First-principles data

With r2SCAN meta-GGA, we obtain for RbBaSrO6Br [R3m, #160] (on the lattice of RbBaSrO6I) (remark: without LO-TO splitting) a maximum zone-center phonon frequency (no LO-TO splitting) of 608 cm-1. With r2SCAN meta-GGA, we obtain for Cs2Li3I5 [C2/m, #12] (at 8 GPa) (remark: without LO-TO splitting) a maximum zone-center phonon frequency (no LO-TO splitting) of 426 cm-1. Calculations on TaTe4 [P4/mcc, #124] (+1.12% shear strain between [110] and [001]) with PET-OMat-S (machine-learned potential) (remark: without LO-TO splitting) yield a maximum zone-center phonon frequency (no LO-TO splitting) of 177 cm-1. With r2SCAN meta-GGA, we obtain for LaCo3Pd2 [Cmmm, #65] (-2% uniaxial strain along [010]) (remark: without LO-TO splitting) a maximum zone-center phonon frequency (no LO-TO splitting) of 286 cm-1. Calculations on Ag2PbO2 [C2/c, #15] (-2.4% biaxial strain in the (010) plane) with r2SCAN meta-GGA (remark: without LO-TO splitting) yield a maximum zone-center phonon frequency (no LO-TO splitting) of 509 cm-1. Calculations on HfSeTe [P3m1, #156] with r2SCAN+D3(BJ) (remark: without LO-TO splitting) yield a maximum zone-center phonon frequency (no LO-TO splitting) of 205 cm-1. Calculations on Hg3GeO4 [P1] with optPBE-vdW (remark: without LO-TO splitting) yield a maximum zone-center phonon frequency (no LO-TO splitting) of 724 cm-1. Calculations on L12 Pt3Ag [Pm-3m] (-0.8% uniaxial strain along [001]) with HSE06 hybrid DFT (remark: without LO-TO splitting) yield a maximum zone-center phonon frequency (no LO-TO splitting) of 204 cm-1. Calculations on KMg4As3 [R-3m, #166] with DFT (PBEsol) (remark: without LO-TO splitting) yield a maximum zone-center phonon frequency (no LO-TO splitting) of 344 cm-1. Calculations on CdAlB4 [P6/mmm] with DFT (PBEsol) (remark: without LO-TO splitting) yield a maximum zone-center phonon frequency (no LO-TO splitting) of 906 cm-1. Calculations on BaAu2PbTe4 [I222, #23] with r2SCAN meta-GGA (remark: without LO-TO splitting) yield a maximum zone-center phonon frequency (no LO-TO splitting) of 178 cm-1. Calculations on K2HgSnSe4 [I-42m, #121] (-3% biaxial strain in the (001) plane) with r2SCAN meta-GGA (remark: without LO-TO splitting) yield a maximum zone-center phonon frequency (no LO-TO splitting) of 241 cm-1. Calculations on CsK2Rb2F5 [C2/m, #12] (-3% uniaxial strain along [001]) with r2SCAN meta-GGA (remark: without LO-TO splitting) yield a maximum zone-center phonon frequency (no LO-TO splitting) of 248 cm-1. With DFT (PBEsol), we obtain for Ta5Pt3 [Cmmm] (remark: without LO-TO splitting) a maximum zone-center phonon frequency (no LO-TO splitting) of 195 cm-1. Calculations on SrCa3S4 [P4/mmm, #123] (+1.5% uniaxial strain along [110]) with BEEF-vdW (remark: without LO-TO splitting) yield a maximum zone-center phonon frequency (no LO-TO splitting) of 283 cm-1. With SevenNet-0 (machine-learned potential), we obtain for La2N [P4/mmm, #123] (remark: without LO-TO splitting) a maximum zone-center phonon frequency (no LO-TO splitting) of 149 cm-1. Calculations on SiTe [Cmc2_1, #36] (-3% biaxial strain in the (010) plane, other dimensions held) with rev-vdW-DF2 (remark: without LO-TO splitting) yield a maximum zone-center phonon frequency (no LO-TO splitting) of 524 cm-1. Calculations on Zr2InN MAX phase (+0.75% biaxial strain in the (0001) plane) with r2SCAN meta-GGA (remark: without LO-TO splitting) yield a maximum zone-center phonon frequency (no LO-TO splitting) of 496 cm-1. With rev-vdW-DF2, we obtain for SbNO [Cc] (remark: doubtful: it relaxed to a cell whose proportions differ from the given one's by over 8%; without LO-TO splitting) a maximum zone-center phonon frequency (no LO-TO splitting) of 737 cm-1. With r2SCAN meta-GGA, we obtain for AlSb [F-43m] (-0.75% biaxial strain in the (110) plane) (remark: without LO-TO splitting) a maximum zone-center phonon frequency (no LO-TO splitting) of 319 cm-1. In the lab, unstrained AlSb (F-43m) shows a highest zone-centre phonon of 319 cm⁻¹ (infrared reststrahlen reflectivity). With DFT (PBEsol), we obtain for cinnabar-type CdTe (remark: without LO-TO splitting) a maximum zone-center phonon frequency (no LO-TO splitting) of 170 cm-1. When CdTe (F-43m) is measured, the highest zone-centre phonon is 141 cm⁻¹ (Raman scattering). With DFT (PBEsol), we obtain for Cs2TeBr4I2 [C2/m] (remark: doubtful: it relaxed to a cell whose proportions differ from the given one's by over 8%; without LO-TO splitting) a maximum zone-center phonon frequency (no LO-TO splitting) of 188 cm-1. Calculations on TiNbWRu [Pmmm, #47] with DFT (PBEsol) (remark: without LO-TO splitting) yield a maximum zone-center phonon frequency (no LO-TO splitting) of 299 cm-1. With r2SCAN meta-GGA, we obtain for Rb2LaScS4 [P2/m, #10] (remark: without LO-TO splitting) a maximum zone-center phonon frequency (no LO-TO splitting) of 281 cm-1.